Computed values

PBE+D3(BJ) predicts that a sheet of InGaS2 [R3m] (3 layers) has a cleavage energy of 0.31 J/m2. DFT-PBEsol predicts that a neutral vacant silicon site in monoclinic Sc2ZnSiO6 [#14] (40-atom supercell, referenced to the pure elements) has a formation energy of 13.09 eV. DFT-PBEsol predicts that the (10-10) surface plane of hexagonal RuNiSi [#189] (slab thickness = 5.8 Å) has a surface energy of 2.37 J/m2. r2SCAN+SOC gives LaC2 [Fmmm] a density of states within about 0.4 eV of the Fermi level of 0.332 states/eV per atom. DFT (LDA) gives the (110) surface of Ge [Ia-3] (4.9 Å film, hydrogen-capped) an ionization potential of 4.97 eV. r2SCAN+rVV10 gives the (11-20) surface plane of trigonal AlBN2 [#156] (slab thickness = 10.0 Å) an electron affinity of 2.21 eV. DFT-PBE predicts that MnP-type NiGe has a lattice constant a of 5.394 Å, a lattice constant b of 3.485 Å, a lattice constant c of 5.841 Å, a density of 7.944 g/cm³, a mean distance to the nearest neighbour of 2.353 Å and a shortest distance between two atoms of 2.353 Å. As measured, it has a = 5.4, b = 3.45, c = 5.85 Å (powder, X-ray diffraction, on the paper's own axes). DFT-PBE predicts that the (110) surface of Li2AgAl [F-43m] (6.6 Å film) has a density of states within about 0.2 eV of the Fermi level of 0.417 states/eV per atom.